Simulation summary

1. ZrCoZn in Cmcm, +1.6% uniaxial strain along [001]: MACE-MPA-0 (machine-learned potential) volume per atom 16 Å³/atom
2. K2InGaS4 in I-4, no. 82: optB88-vdW volume per atom 27 Å³/atom
3. Tl3VSe4 in I-43m, no. 217: rVV10 volume per atom 30 Å³/atom
4. ZrPtGe in F-43m, no. 216: r²SCAN volume per atom 20 Å³/atom; vs expt.: ZrPtGe (Pnma): volume = 16.91 Å³/atom (295 K, diffraction)
5. ScGaO2Se in P4mm, no. 99: SevenNet-0 (machine-learned potential) volume per atom 16 Å³/atom
6. MoN2 in P-6m2, at 16 GPa: vdW-DF-cx volume per atom 9 Å³/atom
7. MgSc2Hf in P4/mmm: r²SCAN volume per atom 23 Å³/atom
8. ZnZr3 in Pmmn, no. 59: SevenNet-l3i5 (machine-learned potential) volume per atom 21 Å³/atom
9. TiNi2Cu in I-4m2, no. 119: r²SCAN volume per atom 12 Å³/atom
10. Ir2AuZn3 in Cmmm, no. 65: PET-OMAD-S (machine-learned potential) volume per atom 14 Å³/atom
11. LiYSSe in R3m, no. 160: PET-OMAD-S+D3(BJ) (machine-learned potential) volume per atom 20 Å³/atom
12. ZrNb2Si2C5 in R3m, no. 160: HISS volume per atom 13 Å³/atom
13. Zr2CoIr3In2 in C222, +2% biaxial strain in the (010) plane: HSEsol volume per atom 16 Å³/atom
14. Y2AlN in C2/m: HSEsol volume per atom 20 Å³/atom
15. Zn2Al3InO8 in R-3m, no. 166: MACE-MPA-0 (machine-learned potential) volume per atom 11 Å³/atom
16. Mg3ZnO4 in Cmmm, no. 65, -1% (001) biaxial strain: rigid-ion Morse (force field) volume per atom 9 Å³/atom
17. Ti2RhPtAl2 in P-6m2, no. 187: GGA-PBEsol volume per atom 15 Å³/atom
18. Ag2SrI4 in C2/m: PET-OMat-S+D3(BJ) (machine-learned potential) volume per atom 37 Å³/atom
19. rock-salt TaC in Fm-3m: HSE volume per atom 11 Å³/atom; vs expt.: volume = 11.04 Å³/atom (diffraction)
20. Rh2In3 in P-3m1, no. 164: LDA volume per atom 18 Å³/atom
21. LaNi2PC in Cmcm: GGA-PBEsol volume per atom 14 Å³/atom
22. Mg3ZnTe4 in R-3m: HISS+SOC volume per atom 25 Å³/atom
23. CaPtN in P42/mmc, no. 131: PET-MAD-S 1.6 (machine-learned potential) volume per atom 17 Å³/atom
24. NbVN2 in Pmm2, 1 + 1 superlattice: PET-MAD-S 1.6 (machine-learned potential) volume per atom 10 Å³/atom